First-principles data

YSc₂Ga₂N₅ (yttrium scandium gallium nitride) [R-3m], Al atom occupying a Ga lattice site (AlGa), 1 in 6; PBEsol; lattice constant a: 3.173 Å; lattice constant c: 37.76 Å; mean distance from the doped site to its 6 nearest neighbours: 2.130 Å; change in volume per atom: -0.608 %
Ta₃CN₂ [Imm2], Si atom occupying a C lattice site (SiC) (site 2 of 2), 25% Si; PBEsol; lattice constant a: 3.003 Å; lattice constant b: 5.806 Å; lattice constant c: 15.58 Å; mean distance from the doped site to its 6 nearest neighbours: 2.380 Å; change in volume per atom: 4.329 %
MgZnO₂ (magnesium zinc oxide) [R-3m], Ga atom occupying a Zn lattice site (GaZn), 1 in 8; r²SCAN; lattice constant a: 3.012 Å; lattice constant c: 29.49 Å; mean distance from the doped site to its 6 nearest neighbours: 2.064 Å; change in volume per atom: 1.552 %
SnSi₇ (tin silicide) [R3], Al atom occupying a Sn lattice site (AlSn), 12.5% Al; PBE; lattice constant a: 9.730 Å; lattice constant c: 5.798 Å; mean distance from the doped site to its 4 nearest neighbours: 2.505 Å; change in volume per atom: -0.346 %
Mg₃ZnO₄ (magnesium zinc oxide) [Pm-3m], Ag atom occupying a Zn lattice site (AgZn), 1 in 4; PBE; lattice constant a: 4.304 Å; mean distance from the doped site to its 6 nearest neighbours: 2.273 Å; change in volume per atom: 2.226 %
GaAlP₂ (gallium aluminum phosphide) [P-4m2]; PBE; lattice constant a: 3.895 Å; lattice constant c: 5.500 Å
hafnium zirconate [Pc], Cu atom occupying a Zr lattice site (CuZr), 1 in 4; PBEsol; lattice constant a: 5.092 Å; lattice constant b: 5.132 Å; lattice constant c: 5.274 Å; mean distance from the doped site to its 7 nearest neighbours: 2.134 Å; change in volume per atom: -1.141 %
HgZn₂Se₃ (mercury zinc selenide) [Imm2]; PBEsol; lattice constant a: 4.083 Å; lattice constant b: 12.29 Å; lattice constant c: 5.830 Å; density: 6.454 g/cm³; mean distance to the nearest neighbour: 2.475 Å; mean distance from Zn to its 4 nearest neighbours: 2.448 Å
hexagonal close-packed zinc metal; PBEsol; lattice constant a: 2.609 Å; lattice constant c: 4.815 Å; density: 7.649 g/cm³; mean distance to the nearest neighbour: 2.609 Å; mean distance from Zn to its 12 nearest neighbours: 2.725 Å; vs observed: a = 2.66, c = 4.937 Å (hcp), density 7.13 g/cm³ (distorted hcp)
InGaBi₂ intermetallic [P-4m2]; PBEsol; lattice constant a: 4.782 Å; lattice constant c: 4.783 Å; density: 9.148 g/cm³; mean distance to the nearest neighbour: 3.054 Å; shortest distance between two atoms: 3.054 Å
Tl3AsS3 [R3m], Se substituting for As, 1 in 4; PBEsol; lattice constant a: 9.421 Å; lattice constant c: 6.936 Å; mean distance from the doped site to its 3 nearest neighbours: 2.265 Å; change in volume per atom: -0.706 %
Sc₃In₂N₅ (scandium indium nitride) [Immm]; PBEsol; lattice constant a: 3.225 Å; lattice constant b: 4.548 Å; lattice constant c: 15.98 Å
Ga₄TeSe₃ [P3m1]; PBE+D3(BJ); lattice constant a: 3.853 Å; lattice constant c: 16.22 Å
WMo₂Si₆ (tungsten molybdenum silicide) [C222], Al atom occupying a Si lattice site (AlSi) (next to 2 Mo, 5 Si and 3 W), 4.17% Al; PBE; lattice constant a: 4.633 Å; lattice constant b: 8.017 Å; lattice constant c: 6.603 Å; mean distance from the doped site to its 10 nearest neighbours: 2.648 Å; change in volume per atom: 0.441 %
4H-copper; PBE; lattice constant a: 2.571 Å; lattice constant c: 8.383 Å
triiron silicide [Fm-3m]; PBE; lattice constant a: 5.605 Å; density: 7.377 g/cm³; mean distance to the nearest neighbour: 2.427 Å; shortest distance between two atoms: 2.427 Å; vs observed: a = 5.608 Å (α1, DO3 type), density 7.191 g/cm³ (single crystal, 293 K)
MnFeNi intermetallic [I4mm]; PBE (remark: not the ground state); lattice constant a: 2.444 Å; lattice constant c: 11.14 Å; density: 8.464 g/cm³; mean distance to the nearest neighbour: 2.444 Å; shortest distance between two atoms: 2.444 Å
CuAu-ordered GaAlAs2 [P-4m2], Ge substituting for As, 1 in 16; LDA; lattice constant a: 3.989 Å; lattice constant c: 5.634 Å; mean distance from the doped site to its 4 nearest neighbours: 2.415 Å; change in volume per atom: 0.238 %
Sn₂SSe₃ [P3m1], Bi atom occupying a Sn lattice site (BiSn) (next to 6 Se), 25% Bi; PBE+D3(BJ); lattice constant a: 3.824 Å; lattice constant c: 11.88 Å; mean distance from the doped site to its 6 nearest neighbours: 2.852 Å; change in volume per atom: 1.118 %
LiTl₂InF₆ (lithium thallium indium fluoride) [Fm-3m]; PBE; lattice constant a: 8.560 Å
Pt₅InAs (platinum indium arsenide) [P4/mmm], Hg atom occupying an In lattice site (HgIn), 1 in 4; PBE; lattice constant a: 4.048 Å; lattice constant c: 7.207 Å; mean distance from the doped site to its 12 nearest neighbours: 2.899 Å; change in volume per atom: 0.217 %
W₂Mo₂S₃Se₅ [P3m1], Bi atom occupying a W lattice site (BiW) (next to 6 Se), 1 in 6; PBE+D3(BJ); lattice constant a: 3.278 Å; lattice constant c: 24.99 Å; mean distance from the doped site to its 6 nearest neighbours: 2.791 Å; change in volume per atom: 3.116 %
iron monoboride [Pnma]; LDA; lattice constant a: 5.238 Å; lattice constant b: 2.930 Å; lattice constant c: 3.921 Å; density: 7.356 g/cm³; mean distance to the nearest neighbour: 1.939 Å; shortest distance between two atoms: 1.782 Å; vs observed: a = 5.501, b = 2.948, c = 4.06 Å (powder X-ray diffraction, on the paper's own axes), density 6.75 g/cm³
antimony(III) selenide [Pnma]; PBE+D3(BJ); lattice constant a: 11.68 Å; lattice constant b: 3.987 Å; lattice constant c: 11.32 Å; density: 6.052 g/cm³; mean distance to the nearest neighbour: 2.691 Å; mean distance from Se to its nearest neighbour: 2.698 Å; vs observed: a = 11.781, b = 3.977, c = 11.631 Å (powder X-ray diffraction, on the paper's own axes), density 5.8 g/cm³ (orthorhombic)